crystal	space group	method	atomic volume [Å3/atom]	expt.
I6 Li1 Ta1	R-3, No. 148	r2SCAN+rVV10	34.9	-
Al1 Ni5 Te2	I4/mmm, No. 139	r2SCAN+rVV10	16.1	-
Sn2 Te3	R-3m, No. 166	rev-vdW-DF2	31.7	-
Ca3 La1 O4	Pm-3m, No. 221	r2SCAN meta-GGA	14.8	-
O4 Pa1 Y1	P4/mmm, No. 123	HSE06 hybrid DFT	12.7	-
Ca7 Ge6 La2 O34 Pb6 Si3	Pm, No. 6	r2SCAN meta-GGA	15.2	-
Nb10 O7 Ru4	P4/mmm, No. 123	r2SCAN meta-GGA	13.4	-
TlSbTe2	R-3m	r2SCAN meta-GGA	34.2	volume 32.93 Å³/atom (diffraction)
Ca2 In2 N1	R-3m, No. 166	r2SCAN+rVV10	22.9	-
Mo1 O12 Os1 Re2	P4/mmm, No. 123	r2SCAN meta-GGA	13.2	-
Ba1 Cs2 Sb1	F-43m, No. 216	r2SCAN meta-GGA	43.3	-
Cu1 Ge6 Ni3	I4/mmm, No. 139	r2SCAN meta-GGA	14.7	-